Simulation summary

ZrTe₅ (space group Cmcm, no. 63) by r2SCAN+rVV10 → mean atomic volume 33.9 Å3/atom
Ga₅N₃S₃ (space group Pmm2, no. 25) by r2SCAN+rVV10 → mean atomic volume 14.9 Å3/atom
Pb₃(BO₃)₂ (space group P1̄, no. 2) by hybrid DFT (HSE06) → mean atomic volume 15.9 Å3/atom
Hg₂SiO₄ (space group Pnma, no. 62) by hybrid DFT (HSE06) → mean atomic volume 16.3 Å3/atom
ScTaRu₂ (space group Fm3̄m, no. 225) by DFT (r2SCAN) → mean atomic volume 15.8 Å3/atom
Ca₃Zn₂Ge₃ (space group Cmcm, no. 63) by DFT (r2SCAN) → mean atomic volume 21.5 Å3/atom
Ga₄V₂O₉ (space group C2/m, no. 12) by DFT (r2SCAN) → mean atomic volume 10.7 Å3/atom
Mn₂Fe₃Ge (space group P6₃/mmc, no. 194) by DFT (r2SCAN) → mean atomic volume 13.2 Å3/atom
Cu2CdGeTeS3 (space group Cm) by DFT (r2SCAN) → mean atomic volume 21.8 Å3/atom
CdSn₂As₂ (space group R3̄m, no. 166) by r2SCAN+rVV10 → mean atomic volume 24.2 Å3/atom
ScTiAs (space group P4/nmm, no. 129) by DFT (PBEsol) → mean atomic volume 17.3 Å3/atom
CuGePS (space group R3m, no. 160) by hybrid DFT (HSE06) → mean atomic volume 18.9 Å3/atom
SrPtSn (space group Pnma, no. 62) by DFT (r2SCAN) → mean atomic volume 24.4 Å3/atom [observed: volume 23.97 Å³/atom (diffraction)]
ScV₂O₆ (space group P2₁, no. 4) by r2SCAN+U → mean atomic volume 10.6 Å3/atom
Hf(CN₂)₂ (space group Pbcn, no. 60) by HSEsol → mean atomic volume 16.2 Å3/atom
TlWSbO₆ (space group Ima2, no. 46) by r2SCAN+rVV10 → mean atomic volume 15.0 Å3/atom
Zn2In2S5 (space group R3m) by r2SCAN+rVV10 → mean atomic volume 21.8 Å3/atom [observed: volume 22.00 Å³/atom (diffraction)]
paraelectric LiTaO₃ by B3LYP → mean atomic volume 10.8 Å3/atom [observed: LiTaO3 (R3c): volume 10.57 Å³/atom (293 K, diffraction)]
Mg₆Te₅Se (space group C2/m, no. 12) by hybrid DFT (HSE06) → mean atomic volume 25.1 Å3/atom
SrSn₃Se₄ (space group Pm3̄m, no. 221) by DFT (r2SCAN) → mean atomic volume 28.2 Å3/atom
Ba₃In₂N₄ (space group Pnna, no. 52) by hybrid DFT (HSE06) → mean atomic volume 20.4 Å3/atom
CsMgPdF₅ (space group Imma, no. 74) by r2SCAN+rVV10 → mean atomic volume 15.7 Å3/atom
Hf2Fe3Al (space group R-3m) by DFT (r2SCAN) → mean atomic volume 14.9 Å3/atom
Li₂W₂O₇ (space group P1̄, no. 2) by hybrid DFT (HSE06) → mean atomic volume 12.4 Å3/atom [observed: volume 12.26 Å³/atom (diffraction)]